orthorhombic Al$_{5}$P$_{4}$As [No. 44]
functional: DD-r²SCANH
calculated smallest direct gap: 2.340 eV

MgZnO2 [P-3m1], at 5 GPa
functional: PBE0
calculated smallest direct gap: 4.607 eV
experimental value: MgZnO2 (alloy, P63mc): band gap = 4.5 eV (film)

rhombohedral ZnBi$_{2}$SnO$_{6}$ [No. 146]
functional: evGW@r²SCAN
calculated smallest direct gap: 4.850 eV

tetragonal AgLi$_{2}$PS$_{4}$ [No. 121], strained +2.25% in shear between [100] and [001]
functional: HSE06
calculated smallest direct gap: 3.795 eV
strain energy: 0.620 meV per atom
shear stress component: 0.442 GPa

tetragonal magnesium selenide [No. 136], strained +2.25% in shear between [001] and [110]
functional: HSE06
calculated smallest direct gap: 3.635 eV
experimental value: unstrained MgSe (zinc blende, F-43m): band gap = 4.05 eV (300 K)

CdSiN2 [I-42d], at 8 GPa
functional: GGA-PBEsol
calculated smallest direct gap: 2.512 eV

trigonal Mg$_{2}$HgZn$_{3}$O$_{6}$ [No. 156]
functional: HSEsol
calculated smallest direct gap: 1.175 eV
directional harmonic mean hole mass ⟨1/m$_{h}$*⟩⁻¹: 1.103 m₀

PtSn3S8 [R-3m]
functional: WC
calculated smallest direct gap: 1.035 eV

orthorhombic MgSiPSb [No. 24], in the MgSiPAs lattice
functional: evGW@r²SCAN
calculated smallest direct gap: 1.184 eV

monoclinic Cs$_{2}$MoO$_{2}$S$_{2}$ [No. 15], -1.2% biaxial strain parallel to (001)
functional: HSE06
calculated smallest direct gap: 3.321 eV

KSbTe2 [P4mm]
functional: sX-LDA
calculated smallest direct gap: 0.327 eV

trigonal tin(II) iodide [No. 156], in the PbI$_{2}$ lattice
functional: GW (G0W0@PBEsol)
calculated smallest direct gap: 2.670 eV
experimental value: SnI2 (layered 2H-PbI2 type (1T) monolayer, P-3m1): band gap = 2.9 eV (monolayer, film, scanning tunnelling spectroscopy)

wurtzite magnesium telluride
functional: HSE12s
calculated smallest direct gap: 3.342 eV
experimental value: band gap = 3.49 eV (β, wurtzite, direct)

trigonal BaAg$_{2}$S$_{2}$ [No. 164]
functional: PBE0+SOC
calculated smallest direct gap: 2.702 eV

cubic cesium auride [No. 225]
functional: HSE06
calculated smallest direct gap: 2.659 eV

orthorhombic Na$_{2}$GeBr$_{2}$Cl$_{2}$ [No. 65], +3% [010] uniaxial strain
functional: AM05
calculated smallest direct gap: 3.038 eV

rhombohedral Cd$_{3}$ZnS$_{2}$Te$_{2}$ [No. 160]
functional: LAK
calculated smallest direct gap: 0.725 eV

rhombohedral WMoTe$_{4}$ [No. 160]
functional: GW (G0W0@HSE06)
calculated smallest direct gap: 1.537 eV

tetragonal AgGa$_{2}$PSe$_{2}$ [No. 119]
functional: evGW@r²SCAN
calculated smallest direct gap: 1.496 eV

tetragonal LiBaAlBi$_{2}$ [No. 119]
functional: HSE06
calculated smallest direct gap: 0.276 eV

4H-germanium, -2.4% [11$\bar{2}$0] uniaxial strain
functional: r²SCAN0
calculated smallest direct gap: 1.394 eV

ZrGeO4 [I41md], on the lattice of ZrPbO4
functional: evGW0@r²SCAN
calculated smallest direct gap: 2.575 eV

MgZnS2 [P3m1], +2% uniaxial strain along [1-100]
functional: GGA-PBEsol
calculated smallest direct gap: 2.295 eV

monoclinic CdHg$_{3}$O$_{4}$ [No. 6], +1% biaxial strain parallel to (010)
functional: r²SCAN+D3(BJ)
calculated smallest direct gap: 1.293 eV

tetragonal InAl$_{2}$NAs$_{2}$ [No. 119], +3% biaxial strain parallel to (001)
functional: TPSSh
calculated smallest direct gap: 0.602 eV

rhombohedral Li$_{2}$MgZnN$_{2}$ [No. 160]
functional: CAM-B3LYP
calculated smallest direct gap: 5.780 eV

tetragonal copper indium telluride [No. 122], -2% [100] uniaxial strain
functional: HISS
calculated smallest direct gap: 1.424 eV
strain energy: 1.483 meV per atom
uniaxial stress σ (positive in tension): -0.769 GPa
experimental value: unstrained CuInTe2 (I-42d): band gap = 0.95 eV

trigonal Hf$_{2}$SnSSe$_{5}$ [No. 156]
functional: HISS
calculated smallest direct gap: 2.020 eV

rhombohedral CaSc$_{2}$ZrO$_{6}$ [No. 146], under an applied pressure of 7.5 GPa
functional: HSE06
calculated smallest direct gap: 6.259 eV

tetragonal zinc germanate [No. 121]
functional: AM05
calculated smallest direct gap: 2.275 eV
experimental value: Zn2GeO4 (R-3): band gap = 4.4 eV (powder, diffuse reflectance)

ilmenite-type magnesium metagermanate [No. 148]
functional: DD-RSH-CAM
calculated smallest direct gap: 7.393 eV
experimental value: MgGeO3 (Pbca): optical gap = 5.68 eV (polycrystal, 295 K, diffuse reflectance)

rhombohedral InAl$_{6}$P$_{6}$As [No. 160]
functional: HLE16
calculated smallest direct gap: 2.680 eV